First-principles data

PET-MAD-S 1.6 (machine-learned potential) gives Hf2Si2TeSe [No. 99] a formation energy of -0.94 eV per atom.

MACE-MPA-0+D3(BJ) (machine-learned potential) predicts that Ga2AuAgSe4 [No. 10] has a formation energy of -0.31 eV per atom.

HSE06 predicts that Ru2BaBGe2 [No. 123] (remark: doubtful: it includes the strain energy of another functional's geometry) has a formation energy of -0.51 eV per atom.

SCAN predicts that MoTi2Ta2P5 [No. 187] (remark: doubtful: it includes the strain energy of another functional's geometry) has a formation energy of -0.94 eV per atom.

HSE06 predicts that BP [No. 194] (remark: doubtful: it includes the strain energy of another functional's geometry) has a formation energy of 0.87 eV per atom. Experimentally, BP (F-43m) has a formation enthalpy of -115.5 kJ/mol (298 K, fluorine combustion calorimetry).

LDA predicts that InScMgCa [No. 216] has a formation energy of -0.32 eV per atom.

r²SCAN predicts that WZrSi [No. 46] has a formation energy of -0.42 eV per atom.

SevenNet-l3i5 (machine-learned potential) gives Gd2ScInO [P4/mmm] (remark: not the ground state) a formation energy of -1.50 eV per atom.